Task: estimate the vdW-DF3-opt2 result for hexagonal CdAgZn intermetallic (P-6m2).
Answer: volume per atom 17 Å³/atom

Task: estimate the r2SCAN meta-GGA result for rhombohedral Hg2Cu3S5 (mercury copper sulfide) (R3m).
Answer: volume per atom 20 Å³/atom

Q: What does r2SCAN meta-GGA give for chalcostibite-type CuSbSe2?
A: The volume per atom is 24 Å³/atom.

Q: What does HSE06+D3 give for NaAlP2Se3S3 (P1)?
A: The volume per atom is 23 Å³/atom.

Q: What does HSE12s give for monoclinic Pd2AuSn2 intermetallic (C2/m)?
A: The volume per atom is 20 Å³/atom.

Q: What does PET-OMAD-S (machine-learned potential) give for tetragonal Ir3Pb2Al intermetallic (P4/mmm)?
A: The volume per atom is 17 Å³/atom.

Task: estimate the r2SCAN+rVV10 result for ScClI2 (C2/m).
Answer: volume per atom 36 Å³/atom

Q: What does HSE03 give for orthorhombic Mo2CSi (Imm2)?
A: The volume per atom is 12 Å³/atom.

Q: What does r2SCAN meta-GGA give for cubic Ba2AuAs (barium gold arsenide) (Fm-3m)?
A: The volume per atom is 32 Å³/atom.

Q: What does WC give for CsNCO (R3m)?
A: The volume per atom is 27 Å³/atom.

Task: estimate the optB88-vdW result for rhombohedral Zr3Te2Se (R32).
Answer: volume per atom 23 Å³/atom

Task: estimate the r2SCAN+SOC result for Pt10SiGe (P-1) (remark: doubtful: the cells may differ in a second way, such as a distortion that only some of them made, so their differences needn't come from the stated change).
Answer: volume per atom 15 Å³/atom

Task: estimate the r2SCAN meta-GGA result for SrY2O4 (Fd-3m).
Answer: volume per atom 17 Å³/atom
When SrY2O4 (Pnma) is measured, the volume is 14.58 Å³/atom (diffraction).

Q: What does MACE-MPA-0 (machine-learned potential) give for tetragonal Ru2PtNi intermetallic (P4mm)?
A: The volume per atom is 14 Å³/atom.

Task: estimate the GGA-PBEsol result for monoclinic Ba2Cu3AgO4 (barium copper silver oxide) (C2/m).
Answer: volume per atom 17 Å³/atom

Task: estimate the BEEF-vdW result for rhombohedral RbAuF6 (rubidium gold fluoride) (R-3).
Answer: volume per atom 18 Å³/atom

Task: estimate the DFT-LDA result for ZrSi (F-43m).
Answer: volume per atom 26 Å³/atom
In the lab, ZrSi (Cmcm) shows a volume of 17.49 Å³/atom (diffraction).

Task: estimate the MS1 result for LuInOSe2 (P4/nmm).
Answer: volume per atom 21 Å³/atom

Q: What does MACE-MPA-0+D3(BJ) (machine-learned potential) give for trigonal ordered MgSe0.5Te0.5 (P3m1)?
A: The volume per atom is 29 Å³/atom.

Task: estimate the GGA-PBEsol result for hexagonal BeZn2OTe2 (P63mc).
Answer: volume per atom 20 Å³/atom

Q: What does r2SCAN meta-GGA give for rhombohedral Ca4As2HI (R-3m)?
A: The volume per atom is 27 Å³/atom.

Task: estimate the rVV10 result for rhombohedral SnWS4 (tin tungsten sulfide) (R3m).
Answer: volume per atom 21 Å³/atom

Q: What does HSE06 hybrid DFT give for tetragonal HfZrMoPd intermetallic (P4mm)?
A: The volume per atom is 18 Å³/atom.

Task: estimate the SG4 result for orthorhombic BaAsF (Cmcm) (+1% (001) biaxial strain).
Answer: volume per atom 23 Å³/atom

Q: What does r2SCAN+D4 give for trigonal Bi4Sb2Se3 (P-3m1)?
A: The volume per atom is 30 Å³/atom.

Q: What does r2SCAN+D3(BJ) give for hexagonal WPtMo2S8 (tungsten platinum molybdenum sulfide) (P-6m2)?
A: The volume per atom is 18 Å³/atom.

Q: What does HSE06 hybrid DFT give for orthorhombic TiRu2RhAl2 intermetallic (Cmmm) (-1.2% axial strain in the [010] direction)?
A: The volume per atom is 13 Å³/atom.

Task: estimate the r2SCAN meta-GGA result for orthorhombic SrB2S4 (Cccm).
Answer: volume per atom 20 Å³/atom
In the lab, SrB2S4 (R-3) shows a volume of 21.93 Å³/atom (diffraction).

Task: estimate the HSE06+D3(BJ) result for rhombohedral TiS2 (titanium sulfide) (R3m).
Answer: volume per atom 18 Å³/atom
When TiS2 (C2/m) is measured, the volume is 39.12 Å³/atom (diffraction).

Q: What does r2SCAN meta-GGA give for tetragonal ordered ZnSn0.5Si0.5N2 (I-4) (-2% (001) biaxial strain)?
A: The volume per atom is 12 Å³/atom.

Q: What does mBEEF give for tetragonal Ba2ZrPbO6 (barium zirconium lead oxide) (I4/m)?
A: The volume per atom is 15 Å³/atom.

Task: estimate the GGA-PBEsol result for cubic TiCo4Ga intermetallic (F-43m).
Answer: volume per atom 12 Å³/atom